Q: What does DFT-r2SCAN give for zincblende MgTe?
A: The electronic part of the relative permittivity at the r²SCAN level is 4.97.

Q: What does r²SCAN+rVV10 give for rucklidgeite (PbBi2Te4) (temperature: 300)?
A: The highest principal lattice thermal conductivity (LTC) at 300 K from an r2SCAN phonon BTE calculation is 1.54 W/mK, the average lattice thermal conductivity κ_L at 300 K without isotope scattering (Boltzmann transport equation, r2SCAN) is 1.27 W/mK, the 4-phonon to total scattering rate ratio for heat-carrying modes (phonon BTE, r2SCAN, 300 K) is 9.9 %, the cutoff MFP giving half of the total lattice thermal conductivity at 300 K by the BTE with the r2SCAN meta-GGA is 19.9 nm, the κ_lat along the a axis at 300 K from the phonon Boltzmann equation in r2SCAN is 1.54 W/mK and the lattice thermal conductivity along the b axis at 300 K (BTE, r2SCAN) is 1.54 W/mK.

In the lab, NiTa2O6 (P42/mnm) shows a volume of 11.33 Å³/atom (diffraction).
Task: estimate the r²SCAN+U result for trirutile NiTa2O6.
Answer: volume per atom 11.3 A^3/atom

Q: What does DD-RSH-CAM give for Al2Ti2SiO9 (space group C2/c)?
A: The computed band gap is 5.91 eV.

Task: estimate the rev-vdW-DF2 result for Rb6PdGe2S8 (space group P-1).
Answer: computed band gap 1.78 eV

Task: estimate the DFT-r2SCAN result for TaV2P(130) surface (space group Cmcm).
Answer: WF 4.44 eV

Q: What does DFT-r2SCAN give for MgAl2GeAs4 (space group Pmn21)?
A: The enthalpy of formation is -0.48 eV/atom.

Q: What does r²SCAN, from the optical spectrum give for Ni3GeSi5 (space group P3m1)?
A: The ω_p,intra is 5.34 eV.

Q: What does DFT-HSE06 give for YZr2Co3Sb2Te (space group P3m1)?
A: The computed band gap is 1.48 eV.

When AlO(OH) (Pnma) is measured, the formation enthalpy is -999 kJ/mol (diaspore, 298 K).
Task: estimate the DFT-r2SCAN result for diaspore (AlO(OH)) (space group Pnma).
Answer: enthalpy of formation -2.50 eV/atom

Measurements on PdSeS (PdS2 type) find a band gap of 0.65 eV.
Task: estimate the DFT-HSE06 result for PdSeS (space group P212121).
Answer: computed band gap 0.82 eV

Q: What does DFT-HSE06 give for Ca2MgAs2 (space group Cmc21)?
A: The computed direct gap E_g^dir is 2.21 eV, the mass density is 3.32 g/cc and the E_hull (compound itself excluded from the hull) is -12 meV atom⁻¹.

Task: estimate the DFT-r2SCAN result for MgCd2Sb2 (space group P42/nmc).
Answer: enthalpy of formation -0.23 eV/atom

Task: estimate the DFT-r2SCAN result for NiO2(311) surface (space group Fd-3m) (nonmagnetic calculation).
Answer: specific surface energy 1.75 J m-2

Q: What does HSE06+D3 give for AgHg2AlSe4 (space group I-42m)?
A: The total magnetic moment per atom is 0.00 Bohr magnetons per atom.

Task: estimate the DFT-r2SCAN result for In3Ga3As2P4(110) surface (space group I-42d).
Answer: specific surface energy 0.73 J m-2

Q: What does DFT-HSE06 give for YWB4 (space group Pbam)?
A: The computed direct gap E_g^dir is 0.55 eV.

Task: estimate the rev-vdW-DF2 result for Ta4BTe4 (space group Pbam).
Answer: enthalpy of formation -0.42 eV/atom

Q: What does Boltzmann equation in r²SCAN give for zincblende BeS (space group F-43m) (temperature: 300)?
A: The mean phonon thermal conductivity at 300 K calculated with the r2SCAN functional is 150.1 W/mK, the smallest eigenvalue of the κ_L tensor at 300 K (r2SCAN-BTE) is 150.06 W/mK, the κ_L anisotropy (max/min) at 300 K from the r²SCAN phonon BTE is 1.00, the mean relative phonon linewidth at 300 K (BTE, r2SCAN) is 0.31 % and the coherence fraction κ_C/(κ_P + κ_C) at 300 K from r2SCAN BTE calculations is 0.50 %.

Q: What does DFT-r2SCAN give for Ti3W2O12(100) surface (space group Pbcn)?
A: The specific surface energy is 0.67 J m-2.

Task: estimate the r²SCAN+rVV10 result for LiIn3AlAs3Se2(101) surface (space group Imm2).
Answer: specific surface energy 0.74 J m-2

Task: estimate the DFT-HSE06 result for SrCaMn2Bi2H2 (space group P3m1).
Answer: computed band gap 1.16 eV

Task: estimate the phonons alone in PBEsol, at 300 K result for Ca2YCu2Si2S (space group R-3m).
Answer: electron mean free path at 300 K 17.0 nm

Task: estimate the DFT-r2SCAN result for Sn2Se3(10-11) surface (space group R-3).
Answer: specific surface energy 0.21 J m-2